crystal; space group; system; functional; volume [Å³ per atom]; measured
cubic BaZrO3; -; under uniaxial strain of -1% in the [111] direction; DFT-PBE; 15.1; unstrained BaZrO3 (Pm-3m): volume = 14.73 Å³/atom (diffraction)
CdHgSeTe; No. 156; -; PET-OMat-S (machine-learned potential); 33.4; -
Ge3Si; No. 156; -; MACE-MPA-0 (machine-learned potential); 22.7; -
Li2PbIn; No. 123; -; SCAN; 20.4; -
HfZr2TaSi4; No. 47; -; DFT-PBEsol; 16.9; -
SnGeO2; No. 129; -; DFT (LDA); 15.2; -
ZnO; F-43m; -; PET-OMat-S+D3(BJ) (machine-learned potential); 12.1; ZnO (P63mc): volume = 11.80 Å³/atom (diffraction)
rock-salt InP; Fm-3m; -; DFT (LDA); 20.2; InP (F-43m): volume = 25.27 Å³/atom (diffraction)
ZrFe6Ge6; No. 191; -; SevenNet-0 (machine-learned potential); 13.8; volume = 13.59 Å³/atom (diffraction)
MgZnSnO4; No. 74; +2% biaxial strain parallel to (001); DFT-PBEsol; 11.9; -
Mo2PtNi; No. 47; -; DFT (LDA); 13.7; -
Zn3GeO4; No. 160; +1.5% biaxial strain parallel to (0001); r2SCAN+rVV10; 12.3; -
Sr4ScNbSe8; No. 12; -; DFT-PBE; 29.3; -
half-Heusler HfNiSi; -; at 16 gigapascals; DFT-PBE; 14.8; -
MgCdTe2; No. 160; -; DFT-PBEsol; 33.8; -
Cu2Al3; No. 164; +1.6% biaxial strain parallel to (0001); DFT (LDA); 14.6; -